Computed values

Compound & Space group & Theory & Result & experimental value \\
\hline
thallium(I) difluorophosphate & Cmcm & r2SCAN+rVV10 & energy above hull 38 meV/atom; cohesive energy 4.53 eV/atom; density 5.23 g/cm³; formation energy with spin-orbit coupling -2.263 eV/atom & - \\
bismuth scandium oxide & R3m & r²SCAN & volume 14.7 Å³ per atom & BiScO3 (C2): volume = 13.73 Å³/atom (diffraction) \\
CaZrSi$_{6}$O$_{15}$·2H$_{2}$O & C2/m & r²SCAN & mean Bader charge (Ca) 1.67 e; mean Bader charge (Zr) 2.81 e; mean Bader charge (H) 0.63 e; mean Bader charge (Si) 3.35 e; mean Bader charge (O) -1.59 e & - \\
TiMn$_{4}$Pd$_{15}$ & P4/mmm & r²SCAN & plasma frequency 3.39 eV; rms Fermi velocity 3.13 ×10⁵ m/s; resistivity times mean free path 16.4 ×10⁻¹⁶ Ω m²; lowest plasma frequency 2.69 eV; highest plasma frequency 3.69 eV; resistivity times mean free path along best axis 13.7 ×10⁻¹⁶ Ω m² & - \\
Y$_{2}$Au$_{3}$Zn$_{4}$Ga & P$\bar{4}$m2 & r²SCAN & absorption of a small sphere in water (400 to 700 nm) 25 μm²/μm³; absorption of a small sphere in water (700 to 1350 nm) 3.6 μm²/μm³ & - \\
MnCrTeO$_{6}$ & C2/c & r2SCAN+U & mean Bader basin volume (Mn) 8.6 Å³; mean Bader basin volume (Cr) 7.4 Å³; mean Bader basin volume (Te) 8.4 Å³; mean Bader basin volume (O) 12.0 Å³ & - \\
Rb$_{2}$Ga$_{2}$O(OH)$_{6}$ & Aea2 & r2SCAN shifted to the HSE06 gap & onset of direct absorption at 1 per μm 5.79 eV; theoretical onset above band gap 0.11 eV; onset of direct absorption at 10 per μm 6.59 eV; direct absorption at 589 nm 0.00 per μm; efficiency of an ideal solar cell 0.5 μm thick by direct absorption 0.0 % & - \\
Y$_{2}$Au$_{3}$Si$_{2}$ & C2/m & r²SCAN & energy of formation -0.71 eV per atom & - \\